Simulation summary

* thortveitite (Sc$_2$Si$_2$O$_7$): HISS computed widest gap near the Fermi level 7.412 eV, computed gap between filled and empty levels 7.412 eV
* Sr$_2$OBr$_2$ [Ibam], F dopant on an O site, 1 in every 6 substituted: hybrid DFT (HSE06) computed widest gap near the Fermi level 4.624 eV, computed gap between filled and empty levels 0.000 eV
* ordered ZnS$_{0.5}$Se$_{0.25}$Te$_{0.25}$ [I$\bar{4}$], neutral S-on-Se antisite defect, supercell of 32 atoms: DD-r²SCANH computed widest gap near the Fermi level 2.958 eV, computed gap between filled and empty levels 2.958 eV
* CaPb$_4$S$_5$ [Immm], neutral missing S atom (site 1 of 3), supercell of 30 atoms: hybrid DFT (HSE06) computed widest gap near the Fermi level 0.802 eV, computed gap between filled and empty levels 0.802 eV
* In7GaP8 [Fmm2]: DD-r²SCANH computed widest gap near the Fermi level 1.644 eV, computed gap between filled and empty levels 1.644 eV
* Cu$_3$Nb$_2$O$_8$ [P$\bar{1}$], Ir dopant on a Cu site (site 1 of 2), 1 in every 6 substituted: AK13 (remark: not the ground state) computed widest gap near the Fermi level 0.855 eV, computed gap between filled and empty levels 0.000 eV [expt.: Cu3Nb2O8 (P-1): band gap = 2.5 eV (film, 145 nm, 295 K, UV-vis absorption edge)]
* trirutile ZnTa$_2$O$_6$: AK13 computed widest gap near the Fermi level 3.506 eV, computed gap between filled and empty levels 3.506 eV [expt.: ZnTa2O6 (Pbcn): band gap = 4.36 eV]
* AgNCO [P2$_1$/m], S dopant on an O site, 1 in every 8 substituted: DD-RSH-CAM computed widest gap near the Fermi level 3.945 eV, computed gap between filled and empty levels 3.945 eV
* MgPb$_6$S$_7$ [P$\bar{1}$], P dopant on a S site (site 4 of 4), 1 in every 14 substituted: LMBJ computed widest gap near the Fermi level 1.213 eV, computed gap between filled and empty levels 0.000 eV
* orthorhombic SiSe$_2$ [Ibam], Li dopant on a Si site, 1 in every 12 substituted: DD-r²SCANH computed widest gap near the Fermi level 1.746 eV, computed gap between filled and empty levels 0.844 eV, net spin moment of the cell 3 μB, largest spin moment on one atom 0.453 μB [expt.: undoped SiSe2 (phase not stated): band gap = 2.4 eV]
* ordered Ga$_{0.4}$Al$_{0.6}$P [Cm], Si dopant on a P site (site 5 of 5), 1 in every 15 substituted: hybrid DFT (HSE06) computed widest gap near the Fermi level 1.730 eV, computed gap between filled and empty levels 0.000 eV
* B4 MgSe, C dopant on a Se site, 1 in every 24 substituted: DFT (r2SCAN) computed widest gap near the Fermi level 1.698 eV [expt.: undoped MgSe (zinc blende, F-43m): band gap = 4.05 eV (300 K)]